{"formula": "BaSrNBr", "sg": "R-3m, #166", "xc": "PET-MAD-S 1.6+D3(BJ) (machine-learned potential)", "volume [Å³/atom]": 26.4}
{"formula": "Ca2ICl3", "sg": "Cm", "xc": "r2SCAN+D3(BJ)", "Γ-point frequency of the computational cell's topmost phonon branch [cm⁻¹]": 277.4, "enthalpy of mixing ΔH_mix from the R-3m end members CaI2 and CaCl2 [meV per atom]": 15.55}
{"formula": "KLiSe", "sg": "Pnma", "xc": "GGA-PBEsol", "static ε_r": 10.3}
{"formula": "In2AuTi", "sg": "P4/mmm, #123", "case": "uniaxial strain ∥ [001]: -1.2%", "xc": "r²SCAN", "cell length a [angstrom]": 4.343, "cell parameter along the c axis [angstrom]": 4.044, "calculated density [g/cm3]": 10.33, "avg. NN distance r_NN [angstrom]": 2.967, "min. Ti–1NN distance [angstrom]": 2.967, "distance from Ti to its farthest first-shell neighbor [angstrom]": 3.071}
{"formula": "PtTe5", "sg": "P2/m, #10", "case": "[010], [100] shear strain component = +2.25%", "xc": "HSE", "remark": "without LO-TO splitting", "highest-frequency Γ mode without LO–TO splitting [cm⁻¹]": 174}
{"formula": "TiLi2F6", "sg": "P-31m, #162", "xc": "TM", "calculated E_g^dir [eV]": 4.772}
{"formula": "ZrCu2Zn", "sg": "Fm-3m", "measured": "volume 14.75 Å³/atom (diffraction)", "xc": "GGA-PBEsol", "volume [Å³/atom]": 14.4}
{"formula": "ZnRh2Hf", "sg": "Pmmm, #47", "xc": "HSE", "volume [Å³/atom]": 15.3}
{"formula": "TlV2", "sg": "I4/mmm, #139", "xc": "HISS", "volume [Å³/atom]": 15.8}
{"formula": "Cd4Se2STe", "sg": "Cmmm", "xc": "GGA-PBEsol", "bulk modulus [GPa]": 68}
{"formula": "Mg2Cd2SSe3", "sg": "P3m1", "case": "+1% biaxial strain in the (11-20) plane", "xc": "WC", "total energy per atom referenced to zero strain [meV per atom]": 1.003, "mean in-plane normal stress in the tension-positive convention [GPa]": 0.704}
{"formula": "Ga2SiS", "sg": "I-42d, #122", "case": "ε = +2% along [100], all other strain components zero", "xc": "r²SCAN", "total energy per atom referenced to zero strain [meV per atom]": 2.765, "uniaxial stress (tension positive) [GPa]": 2.040}
{"formula": "Mg3BN3", "sg": "P4/mmm", "case": "started as Pmmm", "xc": "r²SCAN", "remark": "doubtful: the k-mesh, or the interpolation on it, may be too coarse", "κ_L along the c axis at 300 K [W/mK]": 12.89}
{"formula": "Al2Ga2N3As", "sg": "P3m1, #156", "case": "+3% biaxial strain in (0001), no Poisson relaxation", "xc": "r²SCAN", "avg. NN distance r_NN [angstrom]": 2.015, "min. As–1NN distance [angstrom]": 2.316, "distance from As to its farthest first-shell neighbor [angstrom]": 2.521}
{"formula": "SnCdCu2Se3S", "sg": "Cm, #8", "xc": "r²SCAN", "remark": "without LO-TO splitting", "highest-frequency Γ mode without LO–TO splitting [cm⁻¹]": 310}
{"formula": "BiCsN", "sg": "C2/m, #12", "case": "biaxial ε_∥ = -1%, (010) plane", "xc": "GGA-PBEsol", "calculated VBM–CBM gap [eV]": 0.00}
{"formula": "Ba2GeO4", "sg": "Ama2", "xc": "r2SCAN+D3(BJ)-ATM", "enthalpy of formation [eV/atom]": -2.69}
{"formula": "Pt2ZrGe3", "sg": "Pm, #6", "xc": "r2SCAN+SOC", "density of states within about 0.2 eV of the Fermi energy [states/eV per atom]": 0.518}
{"formula": "GaAl2PAs2", "sg": "I-4m2", "case": "-2% uniaxial strain along [001]", "xc": "DD-r2SCANH", "calculated VBM–CBM gap [eV]": 2.11}
{"formula": "Zn2GeSiSb4", "sg": "I-42m, #121", "xc": "HSE", "calculated VBM–CBM gap [eV]": 0.00}
{"formula": "PtSnSeS2", "sg": "C2/m", "case": "-2.25% biaxial strain in the (010) plane, other dimensions held", "xc": "r2SCAN+rVV10", "remark": "without LO-TO splitting", "highest-frequency Γ mode without LO–TO splitting [cm⁻¹]": 388}
{"formula": "Ga2Li2S3Se", "sg": "C2, #5", "case": "[001], [010] shear strain component = +4.5%", "xc": "GGA-PBEsol", "lowest optical-branch frequency at the BZ center (negative for an imaginary mode) [cm⁻¹]": 90.00, "mean electronic dielectric constant ε_∞": 5.307, "long-wavelength refractive index n_∞ averaged over polarisation directions": 2.304}
{"formula": "Li5InF8", "sg": "I-4m2", "xc": "GGA-PBEsol", "volume [Å³/atom]": 9.5}
{"formula": "IrO2", "sg": "P4_2/mnm, #136", "case": "uniaxial strain ∥ [110]: -2%", "xc": "r²SCAN", "density of states within about 0.2 eV of the Fermi energy [states/eV per atom]": 0.467, "intraband plasma frequency ω_p (isotropic average) [eV]": 3.900, "orientation-averaged ρλ product [10⁻¹⁶ Ω m²]": 12.12, "total energy per atom referenced to zero strain [meV per atom]": 6.543, "uniaxial stress (tension positive) [GPa]": -10.16}
{"formula": "VSe", "sg": "P6_3/mmc, #194", "case": "uniaxial strain ∥ [0001]: +2%", "xc": "WC", "remark": "not the ground state", "net spin moment [μB/atom]": 1.33}
{"formula": "monoclinic TaInO4", "case": "biaxial ε_∥ = -0.5%, (001) plane", "xc": "optB88-vdW", "calculated VBM–CBM gap [eV]": 3.73}
{"formula": "L12 InNi3", "case": "uniaxial strain ∥ [001]: +1.2%", "xc": "MACE-MPA-0 (machine-learned potential)", "remark": "without LO-TO splitting", "highest-frequency Γ mode without LO–TO splitting [cm⁻¹]": 230}
{"formula": "4H-SnS2", "measured": "SnS2 (CdI2 type, P-3m1): smallest direct gap 2.88 eV (single crystal, forbidden direct transitions, optical absorption)", "xc": "SCAN+rVV10", "calculated E_g^dir [eV]": 1.839}
{"formula": "V2TaN", "sg": "C2/m, #12", "xc": "HSE", "S-wave velocity of the polycrystalline material [km s⁻¹]": 3.449, "elastic Debye temperature θ_D [K]": 499.0}
{"formula": "BaSe3", "sg": "P4/mbm, #127", "measured": "BaSe3 (P-421m): smallest direct gap 1.7 eV (powder, optical absorption edge)", "xc": "PBE0", "calculated E_g^dir [eV]": 2.401}
{"formula": "BeBaSbH", "sg": "P3m1, #156", "xc": "r²SCAN", "conduction-band effective mass [m_0]": 0.67}
{"formula": "AuTa", "sg": "P4/mmm, #123", "case": "lattice parameters set to TaPt values", "xc": "r²SCAN", "density of states within about 0.2 eV of the Fermi energy [states/eV per atom]": 0.604, "mean Fermi velocity ⟨v_F⟩ [10⁵ m/s]": 6.885}